First-principles data

Ba4SrTe5 (space group I4/mmm) was studied in rev-vdW-DF2, where its theoretical E_g^dir equals 1.488 eV.

Within vdW-DF2, Cr3MnSn2 (space group P4mm) is found to have a lowest ω_opt(Γ) (< 0 if imaginary) of 82.91 cm^-1.

ZnPInS4 (space group Imma) was studied in PET-MAD-S 1.6+D3(BJ) (machine-learned potential), where its B_0 equals 78 GPa.

Within rSCAN, Sc2Ge2Se7 (space group C2/m) is found to have a theoretical E_gap of 0.0 eV.

In4Ga2P3As3 (space group P3m1) (at 1 gigapascals) was studied in HSE, where its volume per atom equals 25 Å³/atom.

Ag3SeO4F (space group P-43m) was studied in r²SCAN, where its electron band mass equals 0.34 m_e.

NbWRu6Si4 (space group I4/mmm) (+0.5% uniaxial strain parallel to [001]) was studied in r²SCAN, where its volume per atom equals 13 Å³/atom.

lutetium orthoniobate (space group C2/m) was studied in r²SCAN, where its static dielectric constant ε_0 equals 43. Experiment gives LuNbO4 (C2/c) a static permittivity of 17.4 (ceramic, microwave frequency (GHz)).

ordered In0.5Al0.5N (space group P3m1) was studied in HSE, where its theoretical E_gap equals 2.1 eV. Measurements on In0.5Al0.5N (alloy, wurtzite, P63mc) find an optical gap of 2.56 eV (film, sputtered on sapphire, degenerate n-type 10^20-10^21 cm-3, Burstein-Moss shifted).

zinc telluride (space group P6_422) (+2.25% uniaxial strain parallel to [0001]) was studied in GGA-PBEsol (remark: without LO-TO splitting), where its highest Γ-point phonon frequency equals 193 cm^-1. In experiments on unstrained ZnTe (zinc blende, F-43m), the highest zone-centre phonon is 177 cm⁻¹ (single crystal, 300 K, off-resonance Raman).

Within SCAN, ordered Sn0.1Ge0.1Si0.8 (space group Cm) is found to have an electron band mass of 0.25 m_e.

Ga2BP3 (space group P3m1) ((0001) in-plane biaxial strain of -1.5%) was studied in r²SCAN, where its perpendicular strain ε_⊥ along the (0001) normal equals 0.560 %.

Within HISS, In4Ga2As3Sb3 (space group P3m1) (+0.5% uniaxial strain along [1-100]) is found to have an energy relative to the unstrained structure of -0.062 meV atom⁻¹ and a uniaxial stress (tension positive) of 0.236 GPa.

Si4GeC3 (space group P-43m) (+1.6% biaxial strain parallel to (001), zero out-of-plane strain) was studied in optB88-vdW, where its density of electronic states g(E) within roughly 0.2 eV on either side of the Fermi level equals 0.097 states/eV per atom, its energy relative to the unstrained structure equals 7.140 meV atom⁻¹ and its mean biaxial stress (tension positive) equals 5.407 GPa.

Within r²SCAN, Ca2YS3 (space group P-3m1) (-1.5% uniaxial strain parallel to [0001]) (remark: without LO-TO splitting) is found to have a highest Γ-point phonon frequency of 311 cm^-1.

strontia (space group P6_3/mmc) was studied in HSE, where its theoretical E_gap equals 4.5 eV. As measured, SrO (Fm-3m) has a band gap of 5.8 eV.